DFT results

Task: estimate the GGA-PBEsol result for Lu2VNiO6 (space group R-3) (remark: doubtful).
Answer: calculated energy band gap 0.00 eV

Q: What does r²SCAN give for PbCd2Se3 (space group P21/m)?
A: The calculated energy band gap is 0.64 eV.

Q: What does HSE give for Hf3Ti2O10 (space group R-3m, No. 166)?
A: The calculated energy band gap is 3.25 eV.

Q: What does HISS give for PdPt3Si4 (space group Cc, No. 9)?
A: The calculated energy band gap is 0.00 eV.

Task: estimate the HSE result for Sn5STe4 (space group Imm2) (at 8 GPa).
Answer: calculated energy band gap 0.00 eV

Q: What does MN15 give for YSeCl (space group Pmmn) (on the lattice of YSCl)?
A: The calculated energy band gap is 4.37 eV.

Task: estimate the r²SCAN result for Cu4Hg2SnGeTe8 (space group Amm2).
Answer: calculated energy band gap 0.00 eV

Task: estimate the MS0 result for K2TaBr6 (space group Fm-3m, No. 225) (+2.4% [110] uniaxial strain, lateral dimensions fixed).
Answer: calculated energy band gap 0.00 eV

Task: estimate the HSE result for UCu2Si2 (space group P4/nmm, No. 129) (+3% isotropic strain within the (100) plane).
Answer: calculated energy band gap 0.00 eV
Experimentally, unstrained UCu2Si2 (I4/mmm) has a band gap of 0 eV (a metal, no gap).

Task: estimate the evGW@r2SCAN result for Cs2AgBiCl6 double perovskite (space group Fm-3m) (-0.75% biaxial strain in the (001) plane).
Answer: calculated energy band gap 3.98 eV
Experimentally, unstrained Cs2AgBiCl6 (double perovskite, Fm-3m) has a band gap of 2.77 eV.

Task: estimate the r²SCAN result for HfIrSn (space group P-62m, No. 189).
Answer: calculated energy band gap 0.00 eV

Task: estimate the optB88-vdW result for Cd9Li (space group Pmmm, No. 47).
Answer: calculated energy band gap 0.00 eV

Task: estimate the WC result for In2NbVO8 (space group P2, No. 3) (using the In2TaNbO8 cell parameters).
Answer: calculated energy band gap 2.01 eV

Task: estimate the HSE result for Ca2MnI6 (space group R-3).
Answer: calculated energy band gap 4.29 eV

Task: estimate the AM05 result for Ni2AuIn (space group P4/mmm, No. 123).
Answer: calculated energy band gap 0.00 eV

Q: What does HSE give for IrPd8 (space group I4/mmm, No. 139) (using the IrFe8 cell parameters) (remark: doubtful: it relaxed to a cell whose proportions differ from the given one's by over 8%)?
A: The calculated energy band gap is 0.00 eV.

Q: What does HSE give for CsRb2MnO4 (space group I-4, No. 82)?
A: The calculated energy band gap is 3.48 eV.

Task: estimate the HSE06+D3(BJ) result for Sn4S5Se2Te (space group P3m1, No. 156) (-0.75% uniaxial strain parallel to [11-20]).
Answer: calculated energy band gap 0.00 eV

Task: estimate the r²SCAN result for Ti7GaN2 (space group Fm-3m).
Answer: calculated energy band gap 0.00 eV

Q: What does HSE12 give for Ni4Mo3WS16 (space group C2, No. 5)?
A: The calculated energy band gap is 0.00 eV.

Task: estimate the HSE result for Cu2GeS3 (space group Cm) (Imm2 order).
Answer: calculated energy band gap 0.69 eV
In the lab, Cu2GeS3 (Cc) shows a band gap of 1.59 eV (exciton photoluminescence).

Task: estimate the HSE06+D3(BJ) result for C10H10Cl4N2Pt (space group C2/m, No. 12).
Answer: calculated energy band gap 1.99 eV

Task: estimate the B1WC result for SrAg2S2 (space group C2/c).
Answer: calculated energy band gap 1.82 eV

Task: estimate the evGW@r2SCAN result for Rb2TeO2F4 (space group I4/m).
Answer: calculated energy band gap 8.53 eV

Q: What does vdW-DF3-opt1 give for η-AuSn4 (space group Ccce, No. 68)?
A: The calculated energy band gap is 0.00 eV.

Task: estimate the r²SCAN result for BaPd2Si2 (space group P4/nmm, No. 129).
Answer: calculated energy band gap 0.00 eV

Q: What does r²SCAN give for Ti17O47 (space group P2/m, No. 10)?
A: The calculated energy band gap is 0.00 eV.

Q: What does HSE give for Ge2Sb2Se5 (space group P-3m1, No. 164) (P-3m1 ordering, 29% unlike pairs)?
A: The calculated energy band gap is 0.46 eV.

Task: estimate the GGA-PBEsol result for Ta3V7FeAl (space group P3m1, No. 156).
Answer: calculated energy band gap 0.00 eV

Task: estimate the r²SCAN result for CrNi6As (space group P4/mmm) (on the lattice of CrNi6Sb).
Answer: calculated energy band gap 0.00 eV

Task: estimate the GGA-PBEsol result for Mo2IrGe2 (space group P4/mbm, No. 127).
Answer: calculated energy band gap 0.00 eV

Task: estimate the HSE result for kyanite (Al2SiO5) (space group P-1, No. 2) (+3% uniaxial strain parallel to [010]).
Answer: calculated energy band gap 7.54 eV
In experiments on unstrained Al2SiO5 (kyanite, P-1), the band gap is 9.4 eV (300 K, normal-incidence specular reflectance).